Relaxed structures from a DFT study of interstitial Fe in CeO2 (Fm-3m)

They can include metastable forms and reference structures, such as a clean host or a free molecule. Learned potentials proposed many of the starting structures, and made any amorphous part.

A periodic cell (Ce20FeO40, charge +2, atomic moments summing to 3.9 μB), relaxed in r2SCAN with forces of up to 0.14 eV/Å left:
61
Lattice="-2.7188 5.4377 8.1565 8.1565 5.4377 2.7188 -8.1565 5.4377 -2.7188" pbc="T T T"
O -6.831 6.8 -1.332
O -4.091 6.755 -1.331
O -4.192 3.963 -1.23
Ce -2.583 2.687 0.037
Ce -0.005 5.426 0.038
Ce -5.469 5.583 0.028
Ce -2.715 8.127 0.015
Ce 0 10.814 0.031
O -4.125 4.024 1.368
O -1.358 4.048 1.392
O 4.059 4.019 1.383
O 1.333 4.055 1.386
O -6.839 6.749 1.403
O -1.383 6.748 1.373
O -4.101 6.799 1.399
O 4.03 6.781 1.423
O -4.098 9.501 1.402
O -1.406 9.482 1.39
O 1.351 9.482 1.375
O 1.408 6.838 1.464
Ce 2.691 5.24 2.748
Ce -2.768 5.384 2.743
Ce -0.138 8.122 2.734
Ce -0.053 2.689 2.772
Ce -5.443 8.125 2.783
Fe 2.768 8.13 2.791
Ce -2.753 10.851 2.755
O 3.957 6.848 4.021
O 1.437 9.388 3.993
O -1.396 4.048 4.087
O 1.331 4.013 4.119
O 6.768 6.748 4.128
O -4.112 6.761 4.114
O -1.404 6.762 4.097
O 1.351 6.771 4.095
O -9.529 9.484 4.072
O -6.796 9.507 4.129
O -4.088 9.481 4.117
O -1.373 9.492 4.107
O -4.106 12.185 4.11
O -1.391 12.2 4.113
Ce -0.02 5.426 5.445
Ce -2.735 8.117 5.464
Ce -5.453 10.832 5.492
Ce -0.03 10.834 5.46
Ce -2.743 13.565 5.466
Ce 2.68 8.118 5.613
O -4.073 6.762 6.834
O -1.371 6.76 6.815
O -4.099 9.501 6.828
O -1.392 9.491 6.821
O 1.314 9.507 6.816
O -4.09 12.2 6.828
O -1.381 12.19 6.826
O 1.338 12.207 6.814
O 1.324 6.768 6.853
O 4.042 9.484 6.854
Ce -0.022 13.566 8.064
Ce -0.046 8.128 8.159
Ce 2.687 10.867 8.209
O 4.062 9.485 9.558

A periodic cell (Ce20FeO40, charge +1, atomic moments summing to 3 μB), relaxed in r2SCAN with forces of up to 0.17 eV/Å left:
61
Lattice="-2.7188 5.4377 8.1565 8.1565 5.4377 2.7188 -8.1565 5.4377 -2.7188" pbc="T T T"
O -4.064 4.04 -1.343
O -6.804 6.749 -1.346
O -4.068 6.734 -1.347
Ce -2.73 2.659 0.001
Ce -5.41 5.394 0.019
Ce -0.121 5.398 -0.004
Ce -2.734 8.133 -0.002
Ce -0.008 10.832 0.015
O 1.424 4.085 1.308
O 1.404 6.725 1.319
O -6.774 6.765 1.349
O -4.068 4.037 1.371
O -1.363 4.02 1.366
O -4.077 6.754 1.372
O -1.374 6.766 1.362
O -4.078 9.463 1.395
O -1.362 9.474 1.35
O 1.354 9.486 1.373
Ce 0.014 2.693 2.703
Ce -2.712 5.4 2.724
Ce -5.432 8.098 2.745
Ce 0.011 8.094 2.698
Ce -2.711 10.832 2.72
Ce 2.724 5.395 2.83
O -1.353 4.037 4.075
O 1.35 4.023 4.081
O -4.05 6.765 4.085
O -1.345 6.756 4.076
O 1.356 6.764 4.085
O 4.085 6.766 4.102
O 6.797 6.757 4.076
O -9.507 9.482 4.072
O -6.772 9.489 4.068
O -4.056 9.471 4.093
O -1.345 9.462 4.054
O 1.385 9.461 4.078
O -4.059 12.193 4.087
O -1.344 12.209 4.059
Ce 0.018 10.835 5.316
Ce -0.005 5.396 5.419
Ce -2.69 8.13 5.445
Ce -5.413 10.83 5.426
Ce -2.689 13.539 5.45
Ce 2.727 8.128 5.458
O -1.353 6.748 6.791
O -4.055 6.768 6.817
O 1.382 6.753 6.788
O -4.083 9.459 6.791
O -1.317 9.514 6.824
O 4.098 9.463 6.802
O -4.082 12.206 6.785
O -1.303 12.15 6.838
O 1.338 12.163 6.845
O 1.322 9.525 6.869
Fe -0.025 10.837 8.128
Ce 0.01 8.001 8.163
Ce 2.837 10.834 8.174
Ce 0.015 13.67 8.16
O 1.347 9.483 9.508
O 4.107 9.466 9.527
O 1.337 12.148 9.496

A periodic cell (Ce20FeO40, charge +2, atomic moments summing to 3.9 μB), relaxed in r2SCAN with forces of up to 0.16 eV/Å left:
61
Lattice="-2.7188 5.4377 8.1565 8.1565 5.4377 2.7188 -8.1565 5.4377 -2.7188" pbc="T T T"
O -4.062 6.793 -1.354
O -6.77 6.772 -1.347
Ce -2.719 2.704 -0.003
Ce -5.426 5.438 0.003
Ce -2.719 8.163 -0.003
O -4.069 4.079 1.339
O 1.356 4.069 1.333
O -1.376 6.793 1.348
O 1.333 6.772 1.342
O -1.342 9.515 1.343
O -1.359 4.089 1.364
O 4.06 4.078 1.371
O -4.092 6.773 1.356
O 4.064 6.789 1.408
O -4.044 9.513 1.369
O 1.363 9.507 1.38
O -6.922 6.928 1.482
Ce 0.003 2.702 2.55
Ce -2.714 5.437 2.705
Fe -8.157 8.218 2.715
Ce -5.311 8.153 2.731
Ce -0.024 8.161 2.699
Ce -2.698 10.891 2.724
Ce 2.713 5.41 2.751
O 6.812 6.789 4.024
O -6.931 9.381 3.965
O 1.359 4.08 4.09
O -4.047 6.797 4.07
O -1.37 6.772 4.058
O 1.367 6.842 4.066
O 4.09 6.792 4.1
O -9.515 9.518 4.061
O -4.102 9.537 4.107
O -1.369 9.477 4.071
O 1.377 9.554 4.066
O -4.109 12.235 4.08
O -1.369 12.222 4.053
O -1.225 3.945 4.185
Ce 0.001 5.592 5.434
Ce 2.74 8.16 5.417
Ce 0 10.759 5.435
Ce -5.442 10.875 5.446
Ce -2.846 13.591 5.42
Ce -2.739 8.16 5.453
O -1.235 12.365 6.669
O -4.09 6.792 6.77
O -1.366 6.842 6.803
O 1.371 6.772 6.811
O -6.797 9.527 6.787
O -4.088 9.517 6.812
O 1.369 9.477 6.798
O 4.102 9.537 6.764
O -1.377 9.553 6.804
O -4.065 12.21 6.795
O 1.37 12.22 6.818
Ce -2.73 10.876 8.148
Ce 2.697 10.891 8.147
Ce 0.024 8.162 8.17
Ce -0.003 13.577 8.32
O 4.044 9.513 9.501
Ce 5.443 10.847 10.837

A periodic cell (Ce20FeO40, charge +3, atomic moments summing to 1 μB), relaxed in r2SCAN:
61
Lattice="-2.7188 5.4377 8.1565 8.1565 5.4377 2.7188 -8.1565 5.4377 -2.7188" pbc="T T T"
Ce -8.153 5.448 -2.698
O -4.075 6.77 -1.359
O -6.761 6.786 -1.336
Ce -2.702 2.721 -0.003
Ce -5.408 5.434 -0.027
Ce -0.003 5.431 -0.001
Ce -2.702 8.159 -0.002
O -4.059 4.097 1.329
O 1.409 4.086 1.285
O 1.357 9.532 1.331
O -1.363 4.109 1.393
O -4.084 6.783 1.351
O -1.377 6.822 1.354
O 1.343 6.794 1.428
O -3.977 9.543 1.371
O -1.329 9.548 1.352
O -6.921 7.082 1.501
Ce 0.075 2.782 2.575
Ce 2.755 5.449 2.714
Ce -2.722 5.469 2.691
Fe -8.14 8.159 2.716
Ce -5.283 8.21 2.682
Ce -0.013 8.184 2.706
Ce -2.699 10.886 2.704
O -6.931 9.377 3.821
O -9.359 9.237 3.932
O 1.479 4.201 3.989
O -4.126 6.788 4.089
O -1.383 6.785 4.057
O 4.115 6.816 4.067
O 6.832 6.802 4.11
O 1.381 6.919 4.093
O -4.096 9.536 4.097
O -1.39 9.53 4.061
O 1.379 9.611 4.056
O -4.028 12.22 4.054
O -1.071 3.939 4.224
O -1.193 12.379 4.329
Ce 0.064 5.597 5.39
Ce 2.769 8.184 5.412
Ce -5.424 10.869 5.447
Ce -2.736 8.133 5.457
Ce -0.032 10.721 5.479
Ce -2.84 13.546 5.468
O 1.105 12.379 6.645
O -1.346 6.708 6.814
O -4.064 6.783 6.822
O 1.423 6.788 6.808
O -1.348 9.399 6.776
O -6.8 9.516 6.76
O -4.082 9.502 6.803
O 1.416 9.533 6.812
O 4.16 9.53 6.78
O -4.146 12.212 6.78
O -1.446 12.118 6.881
Ce 0.045 8.134 8.164
Ce 2.755 10.85 8.178
Ce -0.042 13.536 8.294
O 1.411 9.496 9.515
O 4.117 9.534 9.518
O 1.396 12.209 9.477

A periodic cell (Ce39FeO78, charge +2, atomic moments summing to 3.9 μB), relaxed in r2SCAN:
118
Lattice="-8.1565 5.4377 8.1565 -8.1565 -8.1565 5.4377 8.1565 5.4377 8.1565" pbc="T T T"
O -1.366 -1.349 1.369
Ce -2.72 0 2.721
O -4.074 -4.079 4.078
O -4.073 -1.371 4.078
O -1.361 -1.361 4.082
O -4.132 1.412 4.14
O -1.352 1.352 4.066
O 1.363 1.36 4.074
Ce -5.438 -5.419 5.449
Ce -2.701 -2.735 5.441
Ce -5.437 -0.165 5.441
Ce 0.013 -0.016 5.438
Fe -5.437 2.719 5.437
Ce -2.585 2.719 5.436
Ce 2.719 2.719 5.438
O -6.741 1.411 6.739
O -4.134 1.409 6.738
O -6.744 4.027 6.737
O -4.137 4.023 6.731
O -6.798 -6.794 6.791
O -6.795 -4.079 6.8
O -4.08 -4.08 6.801
O -6.806 -1.37 6.806
O -4.069 -1.371 6.805
O -1.354 -1.369 6.807
O -1.352 1.348 6.804
O 1.361 1.357 6.795
O -1.356 4.085 6.809
O 1.361 4.078 6.801
O 4.075 4.078 6.801
Ce -8.143 -5.44 8.141
Ce -5.438 -2.731 8.183
Ce -8.155 0.004 8.158
Ce -2.72 0.004 8.157
Ce 0.013 2.722 8.171
Ce 2.719 5.417 8.15
Ce -5.438 2.72 8.281
O -9.508 -4.067 9.508
O -6.795 -4.076 9.519
O -4.08 -4.076 9.518
O -9.511 -1.35 9.506
O -6.798 -1.355 9.518
O -4.078 -1.355 9.519
O -1.365 -1.349 9.506
O -9.514 1.365 9.517
O -6.804 1.358 9.521
O -4.071 1.358 9.52
O -1.362 1.366 9.518
O 1.361 1.361 9.512
O -6.806 4.087 9.519
O -4.068 4.088 9.518
O -1.352 4.09 9.524
O 1.358 4.075 9.523
O 4.079 4.075 9.522
Ce -8.144 -2.703 10.875
Ce -2.732 -2.703 10.875
Ce -10.858 0.015 10.872
Ce -5.438 -0.007 10.889
Ce -0.018 0.016 10.872
Ce -8.167 2.723 10.886
Ce -2.708 2.723 10.885
Ce 2.719 2.7 10.864
Ce 0.001 5.437 10.878
Ce -5.438 5.458 10.881
O -12.23 -1.35 12.236
O -9.517 -1.358 12.23
O -6.795 -1.362 12.236
O -4.08 -1.361 12.235
O -1.358 -1.357 12.231
O -9.514 1.359 12.235
O -6.798 1.359 12.234
O -4.077 1.359 12.235
O -1.361 1.36 12.234
O 1.355 1.36 12.235
O -6.795 4.08 12.235
O -4.08 4.08 12.233
O -1.358 4.077 12.239
O 1.355 4.069 12.234
O -4.08 6.798 12.231
O -1.364 6.791 12.222
O 1.419 6.852 12.301
Ce -10.876 -2.718 13.592
Ce 0.001 -2.718 13.592
Ce -8.167 -0.005 13.584
Ce -2.708 -0.004 13.584
Ce -5.437 2.725 13.58
Ce -0.018 2.704 13.598
Ce -2.731 5.422 13.594
Ce -0.133 8.157 13.595
O -12.233 -1.357 14.946
O -9.523 -1.371 14.945
O -1.352 -1.37 14.945
O -6.805 1.361 14.95
O -4.071 1.361 14.948
O -6.807 -1.369 14.951
O -4.069 -1.368 14.951
O -9.513 1.354 14.952
O -1.362 1.354 14.953
O -6.798 4.074 14.951
O -4.077 4.074 14.951
O -1.365 4.069 14.963
O -4.08 6.795 14.95
O -1.367 6.786 14.962
O -1.367 9.524 14.966
Ce -5.437 -0.001 16.188
Ce -10.888 -0.003 16.298
Ce -8.156 2.715 16.312
Ce -2.72 2.715 16.311
Ce -5.438 5.449 16.287
Ce -2.732 8.159 16.328
O -6.74 1.31 17.732
O -4.133 1.308 17.73
O -9.523 1.371 17.666
O -6.807 4.09 17.664
O -4.07 4.089 17.664
O -4.08 6.797 17.669
Ce -5.438 2.884 19.029
O -6.802 4.09 20.391

A periodic cell (Ce39FeO78, charge +4, atomic moments summing to 1.9 μB), relaxed in r2SCAN:
118
Lattice="-8.1565 5.4377 8.1565 -8.1565 -8.1565 5.4377 8.1565 5.4377 8.1565" pbc="T T T"
O -1.315 -1.352 1.321
Ce -2.624 -0.067 2.627
O -1.32 -1.373 4.035
O -4.074 -3.989 4.082
O -4.04 -1.169 4.054
O -1.458 1.334 4.054
O 1.303 1.374 4.058
O -4.459 1.855 4.468
Ce -2.716 -2.686 5.434
Ce -5.435 -0.053 5.441
Ce 0.035 -0.006 5.412
Ce 2.722 2.738 5.417
Fe -5.434 3.198 5.438
Ce -5.447 -5.348 5.473
Ce -2.512 2.68 5.507
O -6.408 1.857 6.417
O -6.612 4.236 6.607
O -4.192 3.809 6.679
O -6.79 -6.754 6.785
O -4.096 -4.074 6.803
O -6.809 -3.996 6.808
O -4.102 -1.42 6.783
O -1.356 -1.346 6.776
O -6.831 -1.178 6.827
O -1.24 1.374 6.795
O 1.422 1.377 6.78
O -1.39 4.109 6.844
O 1.355 4.086 6.799
O 4.091 4.084 6.781
O -3.94 1.228 6.943
Ce -8.158 -5.41 8.144
Ce 2.731 5.414 8.131
Ce -5.435 -2.691 8.184
Ce -8.233 -0.072 8.238
Ce -2.708 -0.008 8.182
Ce 0.04 2.732 8.186
Ce -5.363 2.684 8.359
O -6.801 1.333 9.43
O -9.541 -4.086 9.532
O -6.801 -4.073 9.515
O -4.063 -4.053 9.511
O -9.532 -1.363 9.541
O -6.823 -1.373 9.534
O -4.096 -1.348 9.545
O -1.368 -1.346 9.502
O -9.517 1.365 9.525
O -1.355 1.398 9.533
O 1.368 1.378 9.512
O -6.773 4.091 9.471
O -4.034 4.114 9.482
O -1.34 4.108 9.535
O 1.396 4.086 9.52
O 4.131 4.08 9.483
O -4.075 1.377 9.637
Ce -8.143 -2.708 10.891
Ce -2.721 -2.693 10.879
Ce -5.432 -0.019 10.918
Ce -10.852 0.08 10.887
Ce -0.037 0.072 10.873
Ce -8.136 2.729 10.867
Ce -2.694 2.737 10.917
Ce 2.723 2.746 10.869
Ce -0.004 5.422 10.869
Ce -5.442 5.483 10.869
O 1.224 6.666 12.107
O -6.79 -1.358 12.209
O -1.354 -1.352 12.225
O -9.507 -1.333 12.246
O -9.507 1.382 12.222
O -6.79 1.372 12.21
O 1.352 1.397 12.237
O -6.776 4.09 12.204
O -4.075 4.092 12.216
O -4.142 6.81 12.224
O -1.473 6.811 12.23
O -4.068 -1.353 12.278
O -12.205 -1.301 12.263
O 1.336 -1.229 12.25
O -4.069 1.367 12.303
O -1.36 1.375 12.255
O 1.392 4.03 12.267
O -1.353 4.085 12.275
Ce -0.198 8.117 13.522
Ce 0.029 -2.674 13.56
Ce -10.822 -2.648 13.649
Ce -8.179 0.019 13.561
Ce -2.702 0.015 13.604
Ce -5.432 2.741 13.577
Ce -0.003 2.744 13.6
Ce -2.746 5.418 13.586
O -1.315 -1.373 14.915
O -9.526 -1.33 14.94
O -6.793 -1.349 14.853
O -9.538 1.4 14.927
O -6.81 4.097 14.918
O -4.095 4.07 14.939
O -4.017 6.805 14.937
O -1.324 9.514 14.93
O -12.229 -1.337 14.953
O -6.836 1.386 14.973
O -4.09 1.352 15.003
O -1.378 1.358 14.975
O -1.404 4.047 15.007
O -1.254 6.756 14.958
O -4.053 -1.385 15.052
Ce -5.502 -0.043 16.112
Ce -8.207 2.778 16.247
Ce -10.913 0.026 16.287
Ce -2.74 2.731 16.319
Ce -5.428 5.505 16.261
Ce -2.714 8.163 16.303
O -9.478 1.391 17.628
O -6.831 4.1 17.622
O -4.051 4.214 17.638
O -4.073 6.855 17.662
O -6.672 1.085 17.785
O -4.253 1.513 17.859
Ce -5.435 3.121 19.021

A periodic cell (Ce39FeO78, charge +1, atomic moments summing to 3 μB), relaxed in r2SCAN:
118
Lattice="-8.1565 5.4377 8.1565 -8.1565 -8.1565 5.4377 8.1565 5.4377 8.1565" pbc="T T T"
O -1.367 -1.354 1.369
Ce -2.719 0.003 2.72
O -4.075 -4.078 4.077
O -4.068 -1.371 4.071
O -1.359 -1.361 4.083
O -1.345 1.35 4.067
O -4.117 1.401 4.118
O 1.364 1.36 4.076
Ce -5.438 -5.424 5.443
Ce -2.707 -2.729 5.441
Ce -5.438 -0.115 5.437
Ce 0.013 -0.014 5.441
Fe -5.437 2.719 5.437
Ce -2.603 2.719 5.437
Ce 2.719 2.719 5.437
O -6.796 -6.796 6.794
O -6.796 -4.082 6.797
O -4.079 -4.083 6.798
O -6.808 -1.373 6.808
O -4.067 -1.373 6.807
O -1.353 -1.368 6.803
O -1.345 1.348 6.806
O -6.758 1.399 6.756
O -4.119 1.399 6.757
O 1.362 1.359 6.796
O -6.759 4.037 6.757
O -4.118 4.037 6.756
O -1.346 4.088 6.808
O 1.363 4.078 6.797
O 4.074 4.078 6.797
Ce -8.144 -5.442 8.142
Ce 2.719 5.421 8.144
Ce -5.438 -2.73 8.172
Ce -8.156 0.002 8.153
Ce -2.719 0.002 8.153
Ce 0.013 2.723 8.17
Ce -2.719 5.435 8.154
Ce -5.438 2.719 8.271
O -9.501 -4.067 9.506
O -6.794 -4.078 9.516
O -4.081 -4.078 9.515
O -9.509 -1.351 9.51
O -6.794 -1.357 9.515
O -4.081 -1.357 9.517
O -1.366 -1.35 9.509
O -9.516 1.366 9.516
O -6.808 1.353 9.528
O -4.067 1.353 9.527
O -1.36 1.366 9.517
O 1.361 1.364 9.514
O -6.808 4.09 9.528
O -4.068 4.089 9.528
O -1.351 4.085 9.524
O 1.362 4.078 9.518
O 4.077 4.077 9.517
Ce -8.144 -2.705 10.871
Ce -2.731 -2.705 10.871
Ce -10.864 0.01 10.87
Ce -5.438 -0.006 10.888
Ce -0.011 0.01 10.87
Ce -8.168 2.723 10.885
Ce -2.708 2.724 10.885
Ce 2.719 2.706 10.869
Ce 0.001 5.441 10.876
Ce -5.438 5.454 10.886
O -9.515 -1.358 12.228
O -6.797 -1.361 12.231
O -4.079 -1.36 12.23
O -1.36 -1.358 12.228
O -12.224 -1.348 12.242
O -9.516 1.359 12.235
O -6.799 1.359 12.234
O -4.076 1.359 12.235
O -1.359 1.36 12.233
O 1.357 1.359 12.234
O -6.797 4.079 12.238
O -4.079 4.079 12.237
O -1.36 4.077 12.24
O 1.349 4.067 12.227
O -4.082 6.797 12.234
O -1.373 6.788 12.222
O 1.4 6.838 12.274
Ce -8.168 -0.005 13.583
Ce -2.707 -0.004 13.583
Ce -5.438 2.724 13.58
Ce -0.011 2.709 13.598
Ce -2.731 5.424 13.597
Ce -0.116 8.157 13.593
O -9.524 -1.365 14.944
O -6.807 -1.37 14.94
O -4.067 -1.371 14.94
O -1.352 -1.365 14.943
O -6.808 1.366 14.942
O -4.067 1.367 14.94
O -12.237 -1.359 14.95
O -9.515 1.353 14.951
O -1.36 1.354 14.952
O -6.794 4.076 14.951
O -4.081 4.076 14.953
O -1.367 4.07 14.958
O -4.081 6.797 14.951
O -1.374 6.786 14.963
O -1.373 9.526 14.963
Ce -5.437 0 16.198
Ce -10.888 -0.004 16.298
Ce -8.156 2.717 16.315
Ce -2.719 2.717 16.316
Ce -5.438 5.449 16.296
Ce -2.731 8.161 16.326
Ce 0 10.872 16.311
O -6.756 1.319 17.712
O -4.117 1.32 17.713
O -9.53 1.371 17.662
O -6.809 4.092 17.661
O -4.067 4.092 17.661
O -4.079 6.801 17.671
Ce -5.438 2.834 19.031
O -6.807 4.09 20.397

A periodic cell (Ce39FeO78, charge +3, atomic moments summing to 1 μB), relaxed in r2SCAN:
118
Lattice="-8.1565 5.4377 8.1565 -8.1565 -8.1565 5.4377 8.1565 5.4377 8.1565" pbc="T T T"
O -1.332 -1.352 1.335
Ce -2.649 -0.054 2.65
O -1.331 -1.373 4.046
O -4.078 -4.015 4.082
O -4.046 -1.221 4.055
O -1.452 1.337 4.061
O 1.307 1.369 4.066
O -4.408 1.729 4.413
Ce -2.714 -2.7 5.437
Ce -5.439 -0.068 5.441
Ce 0.021 -0.008 5.423
Ce 2.718 2.732 5.425
Fe -5.438 3.082 5.439
Ce -5.448 -5.374 5.468
Ce -2.567 2.696 5.507
O -6.467 1.729 6.471
O -6.631 4.145 6.626
O -4.17 3.883 6.706
O -6.798 -6.767 6.79
O -4.096 -4.079 6.801
O -6.81 -4.02 6.807
O -4.097 -1.411 6.789
O -1.356 -1.358 6.787
O -6.832 -1.226 6.825
O -1.259 1.367 6.8
O 1.411 1.369 6.787
O -1.373 4.103 6.84
O 1.36 4.084 6.801
O 4.092 4.081 6.787
O -3.949 1.272 6.934
Ce -8.165 -5.422 8.15
Ce 2.727 5.421 8.14
Ce -5.442 -2.703 8.18
Ce -8.219 -0.056 8.218
Ce -2.709 -0.003 8.179
Ce 0.032 2.725 8.181
Ce -5.371 2.699 8.309
O -6.806 1.338 9.436
O -9.547 -4.081 9.528
O -6.811 -4.078 9.517
O -4.078 -4.061 9.514
O -9.526 -1.358 9.529
O -6.819 -1.371 9.529
O -4.093 -1.353 9.54
O -1.365 -1.351 9.509
O -9.519 1.361 9.523
O -1.356 1.384 9.535
O 1.366 1.37 9.517
O -6.785 4.092 9.476
O -4.043 4.107 9.503
O -1.348 4.096 9.532
O 1.387 4.082 9.522
O 4.118 4.074 9.491
O -4.076 1.372 9.621
Ce -8.148 -2.711 10.888
Ce -2.725 -2.701 10.88
Ce -5.436 -0.013 10.905
Ce -0.03 0.05 10.878
Ce -10.861 0.055 10.884
Ce -8.144 2.724 10.866
Ce -2.704 2.729 10.914
Ce 2.72 2.733 10.87
Ce -0.01 5.429 10.866
Ce -5.444 5.47 10.874
O 1.229 6.708 12.113
O -6.796 -1.36 12.211
O -1.36 -1.356 12.23
O -9.516 -1.343 12.239
O 1.338 -1.278 12.25
O -9.513 1.372 12.224
O -6.795 1.368 12.206
O 1.351 1.378 12.239
O -6.785 4.085 12.21
O -4.078 4.087 12.227
O -4.136 6.804 12.228
O -1.461 6.806 12.227
O -4.074 -1.355 12.272
O -12.216 -1.319 12.258
O -4.074 1.362 12.296
O -1.362 1.367 12.256
O 1.38 4.033 12.259
O -1.356 4.081 12.268
Ce -0.152 8.133 13.525
Ce -10.844 -2.678 13.632
Ce 0.019 -2.69 13.568
Ce -8.178 0.01 13.566
Ce -2.712 0.006 13.607
Ce -5.436 2.736 13.581
Ce -0.008 2.731 13.602
Ce -2.741 5.422 13.59
O -6.801 -1.352 14.865
O -1.329 -1.378 14.925
O -9.535 -1.344 14.936
O -9.535 1.384 14.934
O -6.81 4.089 14.93
O -4.094 4.071 14.948
O -4.029 6.803 14.943
O -1.326 9.517 14.939
O -4.061 -1.383 15.045
O -12.237 -1.346 14.951
O -6.835 1.383 14.956
O -4.089 1.356 15.001
O -1.38 1.352 14.974
O -1.398 4.047 14.996
O -1.27 6.762 14.958
Ce -5.504 -0.025 16.163
Ce -10.911 0.015 16.293
Ce -2.739 2.724 16.321
Ce -8.194 2.754 16.269
Ce -5.434 5.484 16.275
Ce -2.714 8.159 16.305
O -9.504 1.386 17.635
O -6.825 4.09 17.637
O -4.059 4.165 17.649
O -4.076 6.832 17.666
O -6.706 1.161 17.76
O -4.245 1.424 17.842
Ce -5.439 3.023 19.026

A periodic cell (Ce39FeO78, charge +6, atomic moments summing to 2 μB), relaxed in r2SCAN:
118
Lattice="-8.1565 5.4377 8.1565 -8.1565 -8.1565 5.4377 8.1565 5.4377 8.1565" pbc="T T T"
O -1.431 -1.375 1.371
Ce -2.696 0.014 2.721
O -4.075 1.349 4.036
O -4.154 -4.1 4.119
O -3.972 -1.377 4.079
O -1.313 -1.381 4.081
O -1.36 1.343 4.08
O 1.34 1.345 4.085
Ce -0.006 -0.063 5.416
Ce -2.737 2.69 5.372
Ce 2.713 2.711 5.402
Ce -5.393 -5.497 5.504
Ce -2.687 -2.76 5.455
Ce -5.415 0.024 5.459
O -6.757 -4.094 6.727
O -4.097 4.046 6.749
O -1.382 4.054 6.676
O -6.796 -6.811 6.827
O -4.058 -4.122 6.821
O -4.069 -1.38 6.803
O -1.375 -1.417 6.795
O -4.083 1.337 6.782
O -1.378 1.302 6.802
O 1.367 1.342 6.803
O -6.83 1.351 6.794
O -6.817 4.05 6.793
O 1.377 4.115 6.82
O 4.073 4.076 6.777
O -6.804 -1.369 6.885
Ce -0.007 2.752 7.832
Ce -8.167 -5.46 8.149
Ce -2.784 -0.071 8.084
Ce -5.491 2.698 8.122
Ce -5.419 -2.736 8.175
Ce -8.18 0.031 8.166
Ce -8.176 5.35 8.226
O -9.527 -4.085 9.416
O -9.532 -1.363 9.44
O -1.4 4.545 9.434
O -6.807 -4.091 9.498
O -4.087 -4.106 9.515
O -6.813 -1.363 9.525
O -4.091 -1.391 9.491
O -1.391 -1.386 9.486
O -6.821 1.35 9.506
O -4.08 1.319 9.485
O -9.573 1.355 9.518
O -1.37 2.066 9.501
O -6.855 4.058 9.53
O -4.173 4.064 9.484
O 3.944 4.119 9.509
O 0.903 1.179 9.608
O 0.931 3.573 9.905
Ce -8.176 -2.691 10.791
Ce -10.892 -0.016 10.837
Ce -5.475 -0.022 10.84
Fe -0.089 2.259 10.779
Ce -2.759 -2.797 10.853
Ce 0.027 -0.523 10.913
Ce -8.178 2.69 10.891
Ce -3.037 2.758 10.864
Ce -5.492 5.451 10.884
Ce 0.077 5.536 10.941
Ce 2.908 2.779 10.964
O -1.273 1.184 11.776
O -0.963 3.577 11.792
O 1.134 1.608 12.013
O -12.25 -1.364 12.199
O -9.533 -1.375 12.166
O -6.794 -1.355 12.205
O -4.077 -1.357 12.199
O -9.553 1.325 12.226
O -6.817 1.341 12.227
O -4.088 1.364 12.239
O -6.762 4.056 12.241
O -4.108 6.812 12.244
O 1.361 6.853 12.229
O -1.393 -1.489 12.286
O -4.024 4.118 12.263
O -1.38 6.634 12.263
O 1.508 4.192 12.369
Ce -10.969 -2.683 13.465
Ce -5.362 -2.64 13.498
Ce -8.16 -0.039 13.534
Ce -2.727 -0.034 13.596
Ce -5.474 2.689 13.612
Ce -0.013 8.149 13.61
Ce -2.81 5.521 13.678
Ce 0.085 2.783 13.776
O -1.348 1.369 14.819
O -1.38 4.109 14.812
O -6.751 -1.527 14.929
O -12.252 -1.372 14.93
O -9.505 -1.357 14.939
O -4.038 -1.328 14.889
O -9.503 1.292 14.938
O -6.799 1.277 14.928
O -4.067 1.355 14.93
O -1.356 -1.355 14.967
O -6.815 4.027 14.957
O -4.125 4.091 14.973
O -4.114 6.787 14.969
O -1.414 6.807 14.98
O -1.377 9.469 14.96
Ce -10.889 -0.039 16.314
Ce -5.427 -0.014 16.294
Ce -8.164 2.612 16.257
Ce -2.733 2.706 16.272
Ce -5.452 5.367 16.302
Ce -2.746 8.156 16.311
O -4.074 1.337 17.632
O -6.759 3.951 17.642
O -4.078 4.063 17.644
O -9.532 1.29 17.661
O -6.799 1.327 17.653
O -4.198 6.797 17.685
Ce -5.401 2.623 18.993
O -6.752 4.022 20.455
